ScInS₃ (space group #194) by MACE-MPA-0 (machine-learned potential) → average volume per atom 23.4 Å^3/atom
austenite (Fe) by GGA-PBE (remark: not the ground state) → bulk modulus B_0 215 GPa [observed: bulk modulus 127 GPa (fcc, zero-pressure term of linear pressure fit, synchrotron X-ray diffraction)]
ordered AlP₀.₂As₀.₈ (space group #160), +1% biaxial strain in the (0001) plane, other dimensions held by GGA-PBEsol → directionally averaged hole effective mass (harmonic mean) 0.251 m₀, ΔE vs. the undeformed cell 2.444 meV/atom, ⟨σ_∥⟩ (tension positive) 1.773 GPa
Ni₂Nb₃TaC (space group #227) by GGA-PBE → net spin moment 0.00 μ_B/atom
TiSnS3Se (space group P3m1) by PBE+D3(BJ) → average volume per atom 21.0 Å^3/atom
Sn₂CuAgNi₄ (space group #166) by GGA-PBE → average volume per atom 14.2 Å^3/atom
NaCuSe (space group P4/nmm), +1.6% biaxial strain in the (110) plane by PET-MAD-S 1.6+D3(BJ) (machine-learned potential) (remark: without LO-TO splitting) → highest optical phonon frequency at Γ 207 cm⁻¹
BiInCuZr (space group #129) by GGA-PBE → lattice parameter along the a axis 4.176 Å, lattice parameter c 9.811 Å, density ρ 9.291 g/cc, mean NN distance 2.887 Å, minimum first-shell distance around Bi 2.785 Å, longest center-to-vertex distance in the Bi coordination polyhedron 3.024 Å
GeSi₅ (space group #44), at 8 GPa by GGA-PBEsol → average volume per atom 19.0 Å^3/atom
Si₂CGe (space group #156) by PBE+D3(BJ) → D(E) averaged from about 0.4 eV below to about 0.4 eV above E_F 0.189 states/eV per atom
B2NAs (space group Amm2) by HSE06@PBE → computed band gap 1.14 eV
Cr₄AlCuS₈ (space group #216), at 3 GPa by TASK → net spin moment 0.86 μ_B/atom
fluorite TiO₂ (space group #225) by GGA-PBEsol → computed band gap 1.09 eV [observed: TiO2 (anatase, I41/amd): band gap 3.18 eV]
ZrHfPb₂O₆ (space group #123) by LDA → enthalpy of formation -2.84 eV/atom
MoSSe (space group #186), +2.4% biaxial strain in the (0001) plane by LDA (remark: without LO-TO splitting) → highest optical phonon frequency at Γ 433 cm⁻¹ [observed: MoSSe (Janus 2H-type monolayer, P3m1): highest zone-centre phonon 441 cm⁻¹ (monolayer, 298 K, Raman)]
rock-salt CsBr by MACE-MPA-0 (machine-learned potential) (remark: without LO-TO splitting) → highest optical phonon frequency at Γ 72 cm⁻¹ [observed: CsBr (Pm-3m): highest zone-centre phonon 76.39 cm⁻¹ (measured phonon dispersion)]
MgZnO2 (space group I-42d) by PET-OMat-S (machine-learned potential) → G_VRH 45.08 GPa, polycrystalline Young's modulus (Hill) 120.2 GPa, elastic constant C11 150.2 GPa, elastic constant C12 104.0 GPa, elastic constant C13 104.9 GPa, elastic constant C33 155.7 GPa
AlB₅N₆ (space group #189) by GFN1-xTB (tight binding) → average volume per atom 10.2 Å^3/atom
ordered Ta₀.₅Nb₀.₅P (space group #7), -1.5% biaxial strain in the (001) plane by GGA-PBEsol → computed band gap 0.00 eV
TiGeO₄ (space group #113), on the lattice of SnGeO4 by HSE06 → computed band gap 2.87 eV
ZnMgGe₂O₆ (space group #146) by r²SCAN+rVV10 → directionally averaged hole effective mass (harmonic mean) 2.202 m₀, G_VRH 91.21 GPa, polycrystalline Young's modulus (Hill) 236.8 GPa, elastic constant C11 387.6 GPa, elastic constant C12 159.6 GPa
ReMoSe₄ (space group #187) by rev-vdW-DF2 → average volume per atom 20.3 Å^3/atom
monoclinic ZrO₂ (space group #14), -1.5% uniaxial strain along [010] by r²SCAN → average electron effective mass 2.47 m₀
cubic PdS₂ by PET-MAD-S 1.6 (machine-learned potential) (remark: doubtful: it includes the strain energy of another functional's geometry) → total energy with respect to the Pbca structure 77.04 meV/atom